Computed values

Within r2SCAN meta-GGA, TiIrCo₂ (space group P4/mmm) (under biaxial strain of +0.5% in the (110) plane) is found to have a lattice constant a of 3.665 Å, a length of lattice vector c of 3.682 Å, a volumetric mass density of 12.02 g/cc, a mean NN distance of 2.581 Å, a shortest center-to-vertex distance in the Co coordination polyhedron of 2.581 Å and a longest center-to-vertex distance in the Co coordination polyhedron of 2.602 Å.
A two-dimensional (2D) nanosheet of NbWS₂Se₂ was studied in DFT (PBE), where its lattice constant a equals 3.342 Å, its lattice constant b equals 5.800 Å, its mean NN distance equals 2.474 Å, its vertical distance between the top and bottom atoms equals 3.255 Å, its shortest center-to-vertex distance in the Se coordination polyhedron equals 2.557 Å and its longest center-to-vertex distance in the Se coordination polyhedron equals 2.614 Å.
AlBSb₂ (space group Pmma) was studied in rev-vdW-DF2, where its lattice constant a equals 7.046 Å, its lattice constant b equals 4.031 Å, its length of lattice vector c equals 7.272 Å, its volumetric mass density equals 4.524 g/cc, its mean NN distance equals 2.273 Å and its shortest center-to-vertex distance in the Sb coordination polyhedron equals 2.159 Å.
Within PBE+D3(BJ), AlB₃P₄ (space group Pmm2) (pressurized to 1.5 GPa) is found to have a lattice constant a of 3.334 Å, a lattice constant b of 6.516 Å, a length of lattice vector c of 5.966 Å, a volumetric mass density of 2.349 g/cc, a mean NN distance of 1.908 Å and an average distance from the P site to its first coordination shell of 1.909 Å.
Li₂FeCoP₂ (space group P-4m2) (under biaxial strain of -1% in the (001) plane) was studied in DFT (PBE), where its lattice constant a equals 3.637 Å, its length of lattice vector c equals 5.871 Å, its volumetric mass density equals 4.076 g/cc, its mean NN distance equals 2.336 Å, its shortest center-to-vertex distance in the Li coordination polyhedron equals 2.599 Å and its longest center-to-vertex distance in the Li coordination polyhedron equals 2.721 Å.
TiNiSi₂ (space group P4/mmm) was studied in DFT (PBEsol), where its lattice constant a equals 3.777 Å, its length of lattice vector c equals 3.501 Å, its volumetric mass density equals 5.412 g/cc, its mean NN distance equals 2.575 Å, its shortest center-to-vertex distance in the Ni coordination polyhedron equals 2.575 Å and its longest center-to-vertex distance in the Ni coordination polyhedron equals 2.670 Å.
TaNbP₂ (space group P-6m2) (pressurized to 3 GPa) was studied in DFT (PBEsol), where its lattice constant a equals 3.344 Å, its length of lattice vector c equals 6.401 Å, its volumetric mass density equals 8.995 g/cc, its mean NN distance equals 2.507 Å and its mean P-site bond distance (CN = 6) equals 2.508 Å.
ScAl3O6 (space group P-3m1) (-1% biaxial strain in the (0001) plane) was studied in DFT (PBEsol), where its lattice constant a equals 3.085 Å, its length of lattice vector c equals 11.66 Å, its volumetric mass density equals 3.834 g/cc, its mean NN distance equals 1.887 Å, its shortest center-to-vertex distance in the Al coordination polyhedron equals 1.781 Å and its longest center-to-vertex distance in the Al coordination polyhedron equals 2.005 Å.
Hf₂Zr₂C₃N (space group R-3m) was studied in DFT (PBEsol), where its lattice constant a equals 3.265 Å, its length of lattice vector c equals 31.95 Å, its volumetric mass density equals 9.956 g/cc, its mean NN distance equals 2.279 Å, its shortest center-to-vertex distance in the C coordination polyhedron equals 2.247 Å and its longest center-to-vertex distance in the C coordination polyhedron equals 2.362 Å.
Ca₄Mg₇Zn (space group Amm2) was studied in DFT (PBEsol), where its lattice constant a equals 9.710 Å, its lattice constant b equals 6.157 Å, its length of lattice vector c equals 10.59 Å, its volumetric mass density equals 2.077 g/cc, its mean NN distance equals 3.134 Å and its shortest center-to-vertex distance in the Zn coordination polyhedron equals 2.916 Å.
Within DFT-LDA, SC16 gallium monoarsenide (under biaxial strain of -1.5% in the (111) plane) is found to have a lattice constant a of 6.844 Å, a volumetric mass density of 5.997 g/cc, a mean NN distance of 2.411 Å, a shortest center-to-vertex distance in the As coordination polyhedron of 2.409 Å, a longest center-to-vertex distance in the As coordination polyhedron of 2.475 Å and a strain perpendicular to the (111) plane of 0.949 %. Experiment gives unstrained GaAs (sphalerite, F-43m) a density of 5318 kg/m³, or 5.318 g/cm³.
Within DFT (PBEsol), Mo₄AlS₈ (space group F-43m) is found to have a lattice constant a of 9.665 Å, a volumetric mass density of 4.909 g/cc and a mean NN distance of 2.309 Å. In the lab, it shows a = 9.719 Å (diffraction).
Within r2SCAN meta-GGA, beta-nickel monoaluminide is found to have a lattice constant a of 2.863 Å, a volumetric mass density of 6.064 g/cc, a mean NN distance of 2.479 Å, a shortest center-to-vertex distance in the Al coordination polyhedron of 2.479 Å and a longest center-to-vertex distance in the Al coordination polyhedron of 2.479 Å. Measurements on it find a = 2.88 Å and a density of 5.9 g/cm³ (B2).
Within PBE+D3(BJ), W₄S₃Se₅ (space group P3m1) (under biaxial strain of +1% in the (0001) plane) is found to have a lattice constant a of 3.264 Å, a length of lattice vector c of 24.98 Å, a volumetric mass density of 8.839 g/cc, a mean NN distance of 2.480 Å, a shortest center-to-vertex distance in the Se coordination polyhedron of 2.532 Å and a longest center-to-vertex distance in the Se coordination polyhedron of 2.541 Å.
Within DFT (PBE), La₂RuNi₃Si₄ (space group P4mm) is found to have a lattice constant a of 4.111 Å and a length of lattice vector c of 9.831 Å.
Within r2SCAN+D3(BJ), TiSn₃Se₈ (space group C2/m) (under biaxial strain of +2% in the (100) plane) is found to have a lattice constant a of 24.78 Å, a lattice constant b of 3.838 Å, a length of lattice vector c of 6.719 Å, a volumetric mass density of 5.581 g/cc, a mean NN distance of 2.672 Å and a shortest center-to-vertex distance in the Sn coordination polyhedron of 2.716 Å.
Within DFT (PBE), YFeB4 (space group Pbam) is found to have a lattice constant a of 5.888 Å, a lattice constant b of 11.39 Å and a length of lattice vector c of 3.375 Å. As measured, it has a = 5.905 Å (single crystal, 100 K, single-crystal X-ray diffraction, on the paper's own axes).
Within DFT (PBE), Na₃LiI₄ (space group P-43m) is found to have a lattice constant a of 6.978 Å, a volumetric mass density of 2.851 g/cc and a mean NN distance of 2.923 Å.
Within DFT (PBE), SrAl₂TiO₆ (space group Imm2) (under biaxial strain of -2% in the (010) plane) is found to have a lattice constant a of 5.326 Å, a lattice constant b of 7.660 Å, a length of lattice vector c of 5.046 Å, a volumetric mass density of 4.604 g/cc, a mean NN distance of 1.908 Å and a shortest center-to-vertex distance in the Sr coordination polyhedron of 2.258 Å.
Within r2SCAN meta-GGA, NaBiS2 (space group P4/mmm) (at 4 GPa) is found to have a lattice constant a of 3.978 Å, a length of lattice vector c of 5.443 Å, a volumetric mass density of 5.707 g/cc, a mean NN distance of 2.721 Å, a shortest center-to-vertex distance in the Na coordination polyhedron of 2.721 Å and a longest center-to-vertex distance in the Na coordination polyhedron of 2.813 Å.
Within PBE+D3(BJ), CuSbF₂Cl₂ (space group Pmn2₁) is found to have a lattice constant a of 3.650 Å, a lattice constant b of 6.624 Å, a length of lattice vector c of 9.074 Å, a volumetric mass density of 4.454 g/cc and a mean NN distance of 2.171 Å.
Within DFT (PBE), Fe₃NiB₄ (space group Pm) (under biaxial strain of +0.8% in the (010) plane) is found to have a lattice constant a of 4.025 Å, a lattice constant b of 2.935 Å, a length of lattice vector c of 5.458 Å, a volumetric mass density of 6.940 g/cc, a mean NN distance of 1.961 Å and a shortest center-to-vertex distance in the Fe coordination polyhedron of 2.118 Å.
Within DFT (PBEsol), In2PAs (space group P-4m2) (+1% uniaxial strain along [001]) is found to have a lattice constant a of 4.214 Å, a length of lattice vector c of 6.037 Å, a volumetric mass density of 5.197 g/cc, a mean NN distance of 2.577 Å, a shortest center-to-vertex distance in the P coordination polyhedron of 2.563 Å and a longest center-to-vertex distance in the P coordination polyhedron of 2.563 Å.
Gd₂FeC₄ (space group Ibam) was studied in PBE+U, where its lattice constant a equals 7.496 Å, its lattice constant b equals 9.861 Å and its length of lattice vector c equals 5.096 Å.